Task: estimate the LDA result for monoclinic Bi₂Sb₆Se₅STe₆ (space group Pm).
Answer: mean atomic volume 28.6 Å^3/atom

Task: estimate the LDA result for TaW3 (space group Fm-3m).
Answer: mean atomic volume 15.7 Å^3/atom

Q: What does SCAN give for cubic Zn₄SeS₃ (space group P4̄3m)?
A: The mean atomic volume is 20.1 Å^3/atom.

Q: What does SevenNet-l3i5 (machine-learned potential) give for monoclinic Ge₂Sn₃SiN₈ (space group C2)?
A: The mean atomic volume is 13.2 Å^3/atom.

Q: What does GGA-PBE give for rhombohedral In₂AlBO₆ (space group R32)?
A: The mean atomic volume is 11.7 Å^3/atom.

Task: estimate the PET-MAD-S 1.6 (machine-learned potential) result for cubic ThSc₃As₄ (space group Pm3̄m).
Answer: mean atomic volume 23.0 Å^3/atom

Q: What does PET-OMat-S+D3(BJ) (machine-learned potential) give for rhombohedral MoSTe (space group R3m)?
A: The mean atomic volume is 20.1 Å^3/atom.

Task: estimate the PET-OMat-S (machine-learned potential) result for tetragonal In₁₀AlGaN₁₂ (space group I4̄2m).
Answer: mean atomic volume 15.2 Å^3/atom

Q: What does GGA-PBEsol give for Sn2S3Se (space group R-3m)?
A: The mean atomic volume is 23.9 Å^3/atom.

Task: estimate the GFN1-xTB (tight binding) result for trigonal Si₄Ge₃C (space group P3m1).
Answer: mean atomic volume 20.0 Å^3/atom

Q: What does GGA-PBEsol give for cubic Cu₄OSe (space group P4̄3m)?
A: The mean atomic volume is 17.0 Å^3/atom.

Experiment gives TiH2 (Fm-3m) a volume of 7.42 Å³/atom (diffraction).
Task: estimate the MACE-MPA-0 (machine-learned potential) result for delta-TiH₂.
Answer: mean atomic volume 7.1 Å^3/atom

Q: What does PET-MAD-S 1.6 (machine-learned potential) give for orthorhombic Ga₃AlSb₄ (space group Amm2)?
A: The mean atomic volume is 29.1 Å^3/atom.

Q: What does LDA give for orthorhombic Cs₂PdPt₂Se₄ (space group Fmmm)?
A: The mean atomic volume is 27.1 Å^3/atom.

Task: estimate the MACE-MPA-0+D3(BJ) (machine-learned potential) result for KBiO3 (space group R-3c).
Answer: mean atomic volume 15.3 Å^3/atom

Task: estimate the GGA-PBE result for orthorhombic HfMoP₂ (space group Imm2).
Answer: mean atomic volume 16.2 Å^3/atom

Task: estimate the GGA-PBE result for monoclinic Pt₃ZnSO₅ (space group Pm).
Answer: mean atomic volume 12.7 Å^3/atom

Task: estimate the PET-OMAD-S (machine-learned potential) result for monoclinic ScTaPb₃Ge (space group C2).
Answer: mean atomic volume 22.1 Å^3/atom

Q: What does PET-OMat-S (machine-learned potential) give for triclinic Li₂Sb₂SeS₃ (space group P1)?
A: The mean atomic volume is 22.6 Å^3/atom.

In experiments on KMnF3 (Pm-3m), the volume is 14.65 Å³/atom (293 K, diffraction).
Q: What does GGA-PBE give for cubic perovskite KMnF₃?
A: The mean atomic volume is 15.3 Å^3/atom.

When MgS (Fm-3m) is measured, the volume is 17.61 Å³/atom (diffraction).
Q: What does MACE-MPA-0+D3(BJ) (machine-learned potential) give for hexagonal MgS (space group P6₃mc)?
A: The mean atomic volume is 22.4 Å^3/atom.

Task: estimate the GGA-PBEsol result for 2H-GaSb.
Answer: mean atomic volume 28.5 Å^3/atom

Task: estimate the PET-MAD-S 1.6 (machine-learned potential) result for tetragonal CsKF₂ (space group P4/mmm).
Answer: mean atomic volume 23.7 Å^3/atom

Task: estimate the PBE+D3(BJ) result for W4Sn3MoS16 (space group P-6m2).
Answer: mean atomic volume 19.2 Å^3/atom